Ag1 Ga1 Se4 Zn2 (space group I4̄2m, No. 121)
functional: r2SCAN+rVV10
elongation ratio of the Wulff shape: 1
flatness of the crystal's equilibrium form: 1.01
fraction of the Wulff shape covered by the predominant {hkl} family: 57 %
Wulff-averaged surface energy: 0.52 J m-2
formation energy ΔE_f for a 5 nm crystallite: -0.564 eV per atom
Wadell sphericity of the Wulff polyhedron: 0.92

Co1 Mn1 O6 Sb2 (space group C2/c, No. 15)
functional: r2SCAN+U
magnetization M: 0.00 Bohr magnetons per atom

Nb3WSe8 (space group Cm)
functional: r2SCAN+rVV10
exfoliation energy per unit area: 23.6 meV/Å^2
E_exf (no vdW term): 5.22 meV/Å^2

La4 O18 Re1 Si5 (space group P1, No. 1)
functional: DFT-r2SCAN
remark: the magnetic order is undecided
magnetization M: 0.04 Bohr magnetons per atom

V12IrGe3 (space group Pmmm)
functional: DFT-r2SCAN
elongation ratio of the Wulff shape: 1.01
flatness of the crystal's equilibrium form: 1.01
Wulff-averaged surface energy: 2.60 J m-2
formation energy ΔE_f for a 5 nm crystallite: -0.157 eV per atom
Wadell sphericity of the Wulff polyhedron: 0.97

In1 O6 Sr2 Ta1 (space group I4/m, No. 87)
functional: DFT-HSE06
theoretical minimum direct band gap: 5.92 eV
theoretical fundamental gap including spin–orbit effects: 5.89 eV
lab value: In1 O6 Sr2 Ta1 (P21/c): band gap 3.84 eV (powder, diffuse reflectance)

Co2 Pd1 Se4 (space group Fd3̄m, No. 227)
functional: DFT-r2SCAN
cell volume per atom: 18.2 Å³ per atom

Mg3PdCu (space group Cmcm)
functional: DFT-PBEsol
incompressibility: 67 GPa